First-principles data

When Pb₂NH (space group R3̄m, rhombohedral) is calculated with vdW-DF2, the C13 is 25.64 GPa, the C33 is 52.88 GPa, the C44 is 18.12 GPa, the Poisson's ratio (Voigt–Reuss–Hill average) is 0.290, the longitudinal sound speed in the polycrystalline material is 2.781 km s⁻¹ and the polycrystalline shear wave velocity is 1.512 km s⁻¹.
We ran DFT-PBEsol on wurtzite ZnS (space group P6₃mc, hexagonal) and found that its C13 is 46.91 GPa, its C33 is 148.2 GPa, its C44 is 28.36 GPa, its Poisson's ratio (Voigt–Reuss–Hill average) is 0.312, its longitudinal sound speed in the polycrystalline material is 5.428 km s⁻¹ and its polycrystalline shear wave velocity is 2.836 km s⁻¹. When ZnS (P63mc) is measured, the C13 is 50.9 GPa, the C33 is 140 GPa (single crystal, ultrasonic), the C44 is 28.6 GPa and the Poisson's ratio is 0.31 (single crystal). When ZnS (F-43m) is measured, the longitudinal speed of sound is 5.398 km/s (295 K, Voigt-Reuss-Hill average of measured elastic constants) and the transverse speed of sound is 2.78 km/s (from the shear modulus and density).
When D022 Ni₃Ta is calculated with DFT-PBEsol, the C13 is 184.6 GPa, the C33 is 359.2 GPa, the C44 is 133.5 GPa, the Poisson's ratio (Voigt–Reuss–Hill average) is 0.313, the longitudinal sound speed in the polycrystalline material is 5.560 km s⁻¹ and the polycrystalline shear wave velocity is 2.903 km s⁻¹.